Computed values

[PBE+D3(BJ)] ZrPbN2 [P3m1], under 6 GPa pressure: lattice parameter along the a axis = 3.462 Å, cell length c = 6.808 Å, ρ = 7.673 g/cc, average distance from each atom to its closest neighbor = 2.107 Å, d_min(Zr–first shell) = 2.018 Å, longest Zr bond length in the first coordination shell = 2.066 Å
[PBEsol] GaScMgO4 [R3m], biaxially strained by +0.8% in the (0001) plane: electron band mass = 0.41 m₀
[LDA] Ga2InScO6 [R3], biaxially strained by +1.5% in the (0001) plane: hole effective mass m_h* harmonically averaged over directions = 1.969 m₀
[HSE06] Pb3Si3N8 [R3]: calculated band gap E_g = 1.36 eV
[PBEsol] ordered W0.5Mo0.5N [P63/mmc]: lattice parameter along the a axis = 2.829 Å, cell length c = 11.41 Å, ρ = 12.92 g/cc, average distance from each atom to its closest neighbor = 2.157 Å, d_min(W–first shell) = 2.194 Å, longest W bond length in the first coordination shell = 2.194 Å
[MACE-MPA-0 (machine-learned potential)] bcc Pt: volume per atom = 16.1 Å³/atom; vs experimental value: Pt (Fm-3m): volume 15.09 Å³/atom (diffraction)
[PET-OMAD-S (machine-learned potential)] SnCd3Te4 [P4/mmm]: bulk modulus B_0 = 49 GPa
[r2SCAN] Ta2NbVO10 [Pm], +2% biaxial strain in the (100) plane, other dimensions held (remark: doubtful): electron band mass = 3.10 m₀
[rev-vdW-DF2] PbWS2Se2 [P2/m], +1.6% uniaxial strain along [001]: volume per atom = 23.1 Å³/atom
[MACE-MPA-0 (machine-learned potential)] ordered Hf0.5Ti0.5O2 [Pc]: volume per atom = 11.1 Å³/atom
[PBE] Zn2Ni5Fe3 [P4/mmm], biaxially strained by -0.75% in the (001) plane: lattice parameter along the a axis = 2.561 Å, cell length c = 17.62 Å, ρ = 8.504 g/cc, average distance from each atom to its closest neighbor = 2.513 Å, d_min(Fe–first shell) = 2.497 Å, longest Fe bond length in the first coordination shell = 2.561 Å
[PBE] ordered PbS0.5Te0.5 [Pmm2], biaxially strained by +1.5% in the (100) plane: hole effective mass m_h* harmonically averaged over directions = 0.138 m₀
[r2SCAN] MnB2 [P6/mmm], -3.6% biaxial (11-20) strain at constant perpendicular cell length (remark: not the ground state; without LO-TO splitting): highest phonon wavenumber at q = 0 (without LO–TO splitting) = 874 1/cm
[PET-OMAD-S (machine-learned potential)] rock-salt TiN [Fm-3m], +3% uniaxial strain along [001]: volume per atom = 9.5 Å³/atom; vs experimental value: unstrained TiN (Fm-3m): volume 9.51 Å³/atom (diffraction)
[PBEsol] ordered NiAs0.5Sb0.5 [P-6m2], under 6 GPa pressure: density of states within about 0.2 eV of the Fermi energy = 0.474 states/eV per atom, mean Fermi speed = 6.156 10⁵ m/s
[PET-OMat-S+D3(BJ) (machine-learned potential)] zinc-blende ZnS [F-43m], biaxially strained by -1.2% in the (001) plane: volume per atom = 19.3 Å³/atom; vs experimental value: unstrained ZnS (F-43m): volume 19.09 Å³/atom (diffraction)
[GW (G₀W₀@PBE)] TiPbO3 [R3m]: calculated band gap E_g = 3.94 eV
[PBEsol] RuMoV2 [Fm-3m], under 6 GPa pressure: density of states within about 0.2 eV of the Fermi energy = 0.516 states/eV per atom
[MACE-MPA-0+D3(BJ) (machine-learned potential)] Al2B2N2AsP [P-6m2], [11-20], [0001] shear strain component = +3.6% (remark: doubtful: it relaxed to a cell whose proportions differ from the given one's by over 8%): lowest optical phonon frequency at Γ (imaginary shown as negative) = -108.0 1/cm
[PET-MAD-S 1.6 (machine-learned potential)] TlCl [Pm-3m]: polycrystalline shear modulus in the Voigt-Reuss-Hill approximation = 10.81 GPa, E_Hill = 28.42 GPa, elastic constant C11 = 45.64 GPa, elastic constant C12 = 15.58 GPa, elastic constant C44 = 8.64 GPa, Poisson's ratio (Voigt–Reuss–Hill average) = 0.315; vs experimental value: shear modulus 9.43 GPa (CsCl type, 298 K, Hill average from single-crystal constants, ultrasonic pulse), Young's modulus 25 GPa, C11 40.1 GPa (single crystal), C12 15.3 GPa (single crystal), C44 7.69 GPa (cubic, single crystal, 298 K), Poisson's ratio 0.33
[MACE-MPA-0 (machine-learned potential)] Ba3NP [Pm-3m], at the lattice parameters of Sr3NP: lowest optical phonon frequency at Γ (imaginary shown as negative) = -96.25 1/cm
[r2SCAN+rVV10] hexagonal Cr2N, biaxially strained by -0.75% in the (0001) plane: density of states within about 0.2 eV of the Fermi energy = 0.990 states/eV per atom
[PBEsol] SnZnHf4 [C2/m], biaxially strained by +3% in the (001) plane: longest Sn bond length in the first coordination shell = 3.755 Å, perpendicular strain ε_⊥ along the (001) normal = -2.569 %
[HSEsol] SnSiN2O [Cc]: calculated band gap E_g = 3.56 eV
[r2SCAN] Sc2InAlO6 [R3], +2% biaxial strain in the (0001) plane (remark: doubtful): hole effective mass m_h* harmonically averaged over directions = 1.248 m₀
[r2SCAN] LiTlIn2C2 [P-6m2] (remark: without LO-TO splitting): highest phonon wavenumber at q = 0 (without LO–TO splitting) = 1410 1/cm
[PET-OMat-S (machine-learned potential)] Ta5Cr3Al2C6 [P3m1]: volume per atom = 12.0 Å³/atom
[PBE] ZnMg2O3 [C2/m], +1.5% biaxial (001) strain at constant perpendicular cell length: average distance from each atom to its closest neighbor = 2.148 Å, d_min(O–first shell) = 2.131 Å, longest O bond length in the first coordination shell = 2.184 Å
[MACE-MPA-0 (machine-learned potential)] ordered Ba0.5Ca0.5F2 [R-3m], biaxially strained by -0.75% in the (11-20) plane: E_strained − E_unstrained = 0.518 meV/atom, mean in-plane normal stress in the tension-positive convention = -0.640 GPa
[Tersoff (force field)] GeSi3 [C2], -4.5% biaxial strain in the (001) plane: lowest optical phonon frequency at Γ (imaginary shown as negative) = 145.8 1/cm
[PBEsol] TiHgCO [P3m1]: E_form = -0.51 eV/atom
[PBEsol] MgInSe2I [P2/m]: E_form = -0.65 eV/atom